Compound & Symmetry & System & Functional & Remark & Result & experiment \\
\hline
α-CdSO4 & Pmn21 & - & PBE & - & a-axis lattice constant 6.571 Å; unit-cell parameter b 4.870 Å; c lattice constant 4.898 Å; density ρ 4.417 g/cc; average distance from each atom to its closest neighbor 1.624 Å & a = 6.558, b = 4.698, c = 4.719 Å (diffraction, on the paper's own axes), density = 4.691 g/cm³ (orthorhombic) \\
pyrite-type palladium disulfide & - & - & PBEsol & - & wavenumber of the lowest-lying optical phonon at the Brillouin zone centre (negative if imaginary) 88.56 cm⁻¹ & - \\
WMoS$_3$Se & Cm & +4.5% shear deformation between [001] and [010] & r2SCAN+rVV10 & - & calculated band gap 1.04 eV & - \\
Mg$_5$Zn$_2$O$_7$ & C2/m & - & PBEsol & - & CBM effective mass 0.28 m_e & - \\
YTaO$_4$ (yttrium tantalate) & I-4m2 & - & LDA & - & density ρ 6.457 g/cc; average distance from each atom to its closest neighbor 2.000 Å; a-axis lattice constant 3.965 Å; c lattice constant 10.92 Å; mean bond length between the Y site and its 6 nearest neighbours 2.234 Å & YTaO4 (phase not stated): density = 7.5 g/cm³ (Nb-activated phosphor) \\
GaS (gallium(II) sulfide) & - & atomically thin sheet, biaxial strain ε$_∥$ = +3.6% & PBEsol & without LO-TO splitting & ω$_{max}$(Γ) 338 cm⁻¹ & - \\
GaAl$_2$BN$_4$ & Pmm2 & - & PBEsol & - & aggregate compressional wave velocity V$_P$ 9.879 km s⁻¹; S-wave velocity of the polycrystalline material 5.698 km s⁻¹; elastic Debye temperature θ$_D$ 891.6 K & - \\
TaAs (tantalum arsenide) & I4$_1$md & - & LDA & - & a-axis lattice constant 3.409 Å; c lattice constant 11.54 Å; density ρ 12.68 g/cc; average distance from each atom to its closest neighbor 2.581 Å; shortest Ta–neighbor distance in the first coordination shell 2.581 Å; distance from Ta to its farthest first-shell neighbor 2.589 Å & a = 3.437, c = 11.656 Å (NbAs type) \\